Pd$_5$MnAs (space group P4/mmm, #123) by DFT-r2SCAN -> d ln M/d ln V 0.19, bulk modulus −V(∂P/∂V) 159 GPa
Mn$_5$SiC (space group Cmcm, #63) by DFT-r2SCAN -> d ln M/d ln V 1.45, bulk modulus −V(∂P/∂V) 132 GPa
IrNiScSi$_2$ (space group I$\bar{4}$m2, #119) by DFT-r2SCAN -> d ln M/d ln V 12.6, bulk modulus −V(∂P/∂V) 165 GPa
NaCl-type manganese mononitride by DFT-r2SCAN -> d ln M/d ln V 0.71, bulk modulus −V(∂P/∂V) 201 GPa [experiment: MnN (I4/mmm): bulk modulus = 173 GPa (powder, X-ray diffraction in a diamond anvil cell)]
La2Rh4InSb3 (space group P-4m2) by DFT-r2SCAN -> d ln M/d ln V 2.62, bulk modulus −V(∂P/∂V) 121 GPa
RhLaBa$_2$ (space group P4/nmm, #129) by DFT-r2SCAN -> d ln M/d ln V 0.73, bulk modulus −V(∂P/∂V) 17.8 GPa
Zn$_2$Sr$_5$Ba$_4$ (space group P2/m, #10) by DFT-r2SCAN -> d ln M/d ln V 0.21, bulk modulus −V(∂P/∂V) 11.5 GPa
Cr$_5$MgSe$_8$ (space group F$\bar{4}$3m, #216) by DFT-r2SCAN -> d ln M/d ln V 0.38, bulk modulus −V(∂P/∂V) 73.4 GPa
FeCrSe4 (space group C2/m) by r2SCAN+rVV10 -> d ln M/d ln V 0.35, bulk modulus −V(∂P/∂V) 34.0 GPa
Al$_2$Pd$_8$Mn (space group C2/m, #12) by DFT-r2SCAN -> d ln M/d ln V 0.26, bulk modulus −V(∂P/∂V) 164 GPa
CoLaBaO$_4$ (space group Cm, #8) by r2SCAN+U -> d ln M/d ln V 0.74, bulk modulus −V(∂P/∂V) 130 GPa
La2Rh4GeAs3 (space group P-4m2) by DFT-r2SCAN -> d ln M/d ln V 5.21, bulk modulus −V(∂P/∂V) 140 GPa
Y5Mg4In (space group P4/mmm) by DFT-r2SCAN -> d ln M/d ln V 1.78, bulk modulus −V(∂P/∂V) 47.3 GPa
Ti4Co7Ge6 (space group Im-3m) by DFT-r2SCAN -> d ln M/d ln V 3.90, bulk modulus −V(∂P/∂V) 173 GPa
ScAg$_2$F$_6$ (space group Pnnm, #58) by DFT-r2SCAN -> d ln M/d ln V 0.02, bulk modulus −V(∂P/∂V) 22.6 GPa
HfTi2V (space group P4/mmm) by DFT-r2SCAN -> d ln M/d ln V 1.05, bulk modulus −V(∂P/∂V) 112 GPa
InMgLa$_2$ (space group P4/mmm, #123) by DFT-r2SCAN -> d ln M/d ln V 1.57, bulk modulus −V(∂P/∂V) 42.5 GPa
Gd$_7$O$_{12}$ (space group R$\bar{3}$, #148) by DFT-r2SCAN -> d ln M/d ln V 0.13, bulk modulus −V(∂P/∂V) 138 GPa
Nb2FeGa3 (space group P63/mmc) by DFT-r2SCAN -> d ln M/d ln V 1.11, bulk modulus −V(∂P/∂V) 166 GPa
GaRhNiSc (space group F$\bar{4}$3m, #216) by DFT-r2SCAN -> d ln M/d ln V 5.68, bulk modulus −V(∂P/∂V) 155 GPa
Fe$_3$MnHf$_4$ (space group P4/mmm, #123) by DFT-r2SCAN -> d ln M/d ln V 2.74, bulk modulus −V(∂P/∂V) 128 GPa
Co3Zn5 (space group Cmmm) by DFT-r2SCAN -> d ln M/d ln V 0.77, bulk modulus −V(∂P/∂V) 133 GPa
Al$_4$IrCo$_3$ (space group P4/mmm, #123) by DFT-r2SCAN -> d ln M/d ln V 2.88, bulk modulus −V(∂P/∂V) 199 GPa
ZrTiNi2Ge4 (space group P4mm) by DFT-r2SCAN -> d ln M/d ln V 2.85, bulk modulus −V(∂P/∂V) 130 GPa
PtPdNiMn (space group Pmmm, #47) by DFT-r2SCAN -> d ln M/d ln V 0.46, bulk modulus −V(∂P/∂V) 184 GPa
Ga$_4$Ti$_2$Dy (space group I4/mmm, #139) by DFT-r2SCAN (remark: 4f moments left out) -> d ln M/d ln V 1.21, bulk modulus −V(∂P/∂V) 102 GPa
CeGaO₃ (space group Pnma) by r2SCAN+U -> d ln M/d ln V 0.05, bulk modulus −V(∂P/∂V) 182 GPa
Mg$_6$ScY (space group P4/mmm, #123) by DFT-r2SCAN -> d ln M/d ln V 0.89, bulk modulus −V(∂P/∂V) 43.2 GPa
Ni$_8$La$_2$P (space group Amm2, #38) by DFT-r2SCAN -> d ln M/d ln V 4.59, bulk modulus −V(∂P/∂V) 141 GPa
Sr8Ga7 (space group P213) by DFT-r2SCAN -> d ln M/d ln V -0.01, bulk modulus −V(∂P/∂V) 31.2 GPa
MgScY$_4$ (space group P4/mmm, #123) by DFT-r2SCAN -> d ln M/d ln V 0.36, bulk modulus −V(∂P/∂V) 42.0 GPa
YScMn2Ge2C (space group Cm) by DFT-r2SCAN -> d ln M/d ln V 1.28, bulk modulus −V(∂P/∂V) 97.9 GPa